B2NSb [No. 35] by PBE+D3(BJ) => cell volume per atom 15 Å³ per atom
CuHfTiAs3 [No. 25] by LDA => cell volume per atom 16 Å³ per atom
W3TlO9 [No. 183] by PET-OMat-S (machine-learned potential) => cell volume per atom 15 Å³ per atom
CsO3Cl [R3m], -0.75% biaxial strain in the (11-20) plane by PET-OMat-S (machine-learned potential) => cell volume per atom 21 Å³ per atom; vs lab value: unstrained CsO3Cl (R3m): volume 19.67 Å³/atom (298 K, diffraction)
Ta5Ge3 [No. 140], (001)-plane biaxial strain: -0.5% by r2SCAN => cell volume per atom 16 Å³ per atom
Sr3AsSb [No. 221], under 1 GPa by PET-OMat-S (machine-learned potential) => cell volume per atom 39 Å³ per atom
pseudobrookite magnesium dititanate, under 3 GPa by rigid-ion Morse (force field) => cell volume per atom 11 Å³ per atom; vs lab value: MgTi2O5 (Cmcm) at ambient pressure: volume 11.37 Å³/atom (diffraction)
CdMg2ZnO4 [Amm2], -1.2% biaxial strain in the (001) plane by PBEsol => cell volume per atom 13 Å³ per atom
TaNbCN [Pmm2] by rVV10 => cell volume per atom 11 Å³ per atom
CdHg4S5 [I-4m2], +3% uniaxial strain along [110] by Stillinger-Weber (force field) => cell volume per atom 25 Å³ per atom
HgZn5Se6 [No. 6], (001)-plane biaxial strain: +2% by r2SCAN => cell volume per atom 24 Å³ per atom
In2AsSb [No. 115], (100)-plane biaxial strain: -0.75% by LDA => cell volume per atom 30 Å³ per atom
W2Mo3 [C2/m], +1% uniaxial strain along [001] by PBE => cell volume per atom 16 Å³ per atom
Zn3AlPAs2 [No. 187] by r2SCAN => cell volume per atom 20 Å³ per atom
CuZr [No. 166] by MACE-MPA-0 (machine-learned potential) => cell volume per atom 18 Å³ per atom
NaLiAu2Ge2 [Imm2], +0.8% biaxial strain in the (100) plane by r2SCAN => cell volume per atom 19 Å³ per atom
PtSn4 [Ccce] by revPBE => cell volume per atom 26 Å³ per atom; vs lab value: volume 23.39 Å³/atom (diffraction)
rutile-type ruthenium oxide by PBEsol => cell volume per atom 10 Å³ per atom; vs lab value: volume 10.45 Å³/atom (diffraction)
TiVSi4 [No. 38] by PBEsol => cell volume per atom 13 Å³ per atom
HfZrGe2O8 [P2], +1% biaxial strain in the (100) plane by PBE => cell volume per atom 13 Å³ per atom
GaB5N4Sb2 [Amm2] by LDA => cell volume per atom 12 Å³ per atom
HfAu2 [No. 139], under 2 GPa by r2SCAN => cell volume per atom 18 Å³ per atom
ZrTaNb4N6 [P3m1] by PET-MAD-S 1.6 (machine-learned potential) => cell volume per atom 11 Å³ per atom
InGa2AlSe6 [No. 146], uniaxially strained by -2% along [0001] by PBEsol => cell volume per atom 22 Å³ per atom
InAlN2 [No. 160], uniaxially strained by +1.6% along [0001] by PBE => cell volume per atom 13 Å³ per atom
Cu2InAlO4 [P-3m1], +1.6% biaxial strain in the (0001) plane by PBEsol => cell volume per atom 12 Å³ per atom
Pt3Se2Te4 [No. 12], C2/m site ordering, fraction of unlike pairs = 39% by r²SCAN+D3(BJ) => cell volume per atom 24 Å³ per atom
In2Au2O3S3 [No. 5], (100)-plane biaxial strain: -1% by SevenNet-0 (machine-learned potential) => cell volume per atom 19 Å³ per atom
anti-Ruddlesden–Popper Ca4As2O [I4/mmm] by r²SCAN+D3(BJ) => cell volume per atom 22 Å³ per atom
Ba2PSbO6 [No. 225] by PBE+D3 => cell volume per atom 14 Å³ per atom
arsenopyrite (iron sulfarsenide), (001)-plane biaxial strain: -0.75% by r2SCAN => cell volume per atom 14 Å³ per atom; vs lab value: unstrained FeAsS (P21/c): volume 14.62 Å³/atom (diffraction)
Al4AsSb3 [No. 160], (0001)-plane biaxial strain: +1% by PBEsol => cell volume per atom 28 Å³ per atom